Computed values

Q: What does r2SCANh give for monoclinic indium pyrosilicate (In2Si2O7) (C2/m) (remark: without LO-TO splitting)?
A: The maximum zone-center phonon frequency (no LO-TO splitting) is 1166 cm-1.
Measurements on In2Si2O7 (C2/m) find a highest zone-centre phonon of 1175 cm⁻¹ (infrared spectroscopy).

Q: What does strained cells' stresses (r2SCAN+U) give for tetragonal Cu2CdO4 (I41/a)?
A: The longitudinal elastic constant c_l (input to AMSET) is 223 GPa.

Q: What does an independent-particle absorption spectrum with spin-orbit coupling (r2SCAN, with HSE06's shift) give for ZnBeTe2 (P-4m2) (gap: HSE06, wavelength: 589, thickness: 500)?
A: The calculated optical absorption edge minus bandgap (with SOC) is 0.66 eV, the n(589 nm) with SOC is 2.89 and the SOC-included refractive-index anisotropy Δn at 589 nm is 0.017.

Task: estimate the hybrid DFT (HSE06) result for Na2GeSe3 (P21/c).
Answer: ΔH_f -0.86 eV per atom

Q: What does DFT (r2SCAN) give for cubic AuGeTe (P213)?
A: The current spin polarization (I_maj − I_min)/(I_maj + I_min) is 0.00 %, the lowest intraband plasma frequency over all polarization directions is 3.56 eV, the maximum plasma frequency over all directions is 3.56 eV, the product of bulk resistivity and electron mean free path is 21.8 10⁻¹⁶ Ω m², the resistivity–mean free path product along the most favorable axis is 21.8 10⁻¹⁶ Ω m² and the resistivity–mean free path product along the least favorable axis is 21.8 10⁻¹⁶ Ω m².

Task: estimate the DFT (r2SCAN) result for Mg2TaN3 (Cmc21) (temperature: 300, grain: 1).
Answer: lattice thermal conductivity along [001] at 300 K obtained by solving the BTE with r2SCAN force constants 37.55 W/m-K

Q: What does hybrid DFT (HSE06) give for monoclinic Sr2Ca(BO3)2 (C2/c)?
A: The calculated min. direct gap is 6.41 eV.

Q: What does G₀W₀@r2SCAN give for wurtzite lithium chloride?
A: The calculated minimum direct gap minus fundamental gap from G0W0, excluding exciton binding is 0.00 eV.

Task: estimate the Boltzmann equation in r2SCAN, with Zn's mass set to 138 result for orthorhombic ordered Mg0.8Zn0.2Se (Cmc21) (temperature: 300, mass of: Zn, mass: 138.0).
Answer: off-diagonal share of the phonon thermal conductivity at 300 K from r2SCAN Boltzmann transport with one atomic species assigned a different mass 2.30 %, four-phonon contribution to the total scattering rate of heat-carrying phonons at 300 K with one element's mass modified (BTE, r2SCAN) 12.3 %, phonon mean free path at 50% cumulative lattice thermal conductivity at 300 K (BTE, r2SCAN, one element's mass changed) 149.6 nm, lattice thermal conductivity along the a axis at 300 K from the Boltzmann transport equation in r2SCAN with the atomic mass of one element changed 5.80 W/m-K, phonon thermal conductivity along the b axis at T = 300 K from r²SCAN Boltzmann transport calculations with the mass of one atomic species modified 6.70 W/m-K and κ_L along c at 300 K (r2SCAN BTE, mass of one atomic species changed) 9.37 W/m-K

Task: estimate the Boltzmann equation in r2SCAN+rVV10, with Ge's mass set to 207.2 result for monoclinic Sc2GeTe4 (C2/m) (temperature: 300, mass of: Ge, mass: 207.2).
Answer: off-diagonal share of the phonon thermal conductivity at 300 K from r2SCAN Boltzmann transport with one atomic species assigned a different mass 14.82 %, four-phonon contribution to the total scattering rate of heat-carrying phonons at 300 K with one element's mass modified (BTE, r2SCAN) 14.1 %, phonon mean free path at 50% cumulative lattice thermal conductivity at 300 K (BTE, r2SCAN, one element's mass changed) 14.1 nm, lattice thermal conductivity along the a axis at 300 K from the Boltzmann transport equation in r2SCAN with the atomic mass of one element changed 0.78 W/m-K, phonon thermal conductivity along the b axis at T = 300 K from r²SCAN Boltzmann transport calculations with the mass of one atomic species modified 1.01 W/m-K and κ_L along c at 300 K (r2SCAN BTE, mass of one atomic species changed) 0.83 W/m-K

Task: estimate the DFT (r2SCAN) result for chalcopyrite lithium selenoindate(101) (I-42d).
Answer: surface energy σ 0.48 J m-2

Task: estimate the r2SCAN+rVV10 result for orthorhombic Cs2SmF5 (Pnma).
Answer: modulus of elasticity in shear 17 GPa and Young's modulus E 44 GPa

Q: What does DFT (r2SCAN) give for cubic Nb4Fe2N (Fd-3m)?
A: The ΔH_f is -0.48 eV per atom.

Q: What does DFT (r2SCAN) give for TaRhSn (F-43m) (temperature: 600, carriers: holes, doping: 19)?
A: The ratio of the maximum p-type power factor along the best axis to the worst-axis power factor at the same carrier concentration (AMSET, 600 K) is 1.0, the dimensionless figure of merit at 600 K, optimized over hole concentration, for an assumed phonon thermal conductivity is 1.89, the valence-band deformation potential is 1.6 eV, the ε_inf specified in the AMSET settings is 18.3, the low-frequency dielectric constant used as input to AMSET is 26.7 and the effective polar optical phonon energy ħω_po is 31 meV.

Task: estimate the DFT (r2SCAN) result for orthorhombic Y2Ni2Sn (Immm).
Answer: atomic volume 19.8 Å³ per atom

Q: What does DFT (r2SCAN) give for hexagonal Hf2TiN (P63/mmc)?
A: The ratio of the second-largest to the largest principal plasma energy is 1, the solar absorptance α_s (flat surface) is 49 %, the visible light transmission (VLT) at 10 nm film thickness is 27 %, the LSPR quality factor −ε′/ε″ (λ = 633 nm) is 0.00, the power reflection coefficient at 633 nm is 48 % and the absolute reflectance anisotropy between polarizations at 633 nm is 7 points.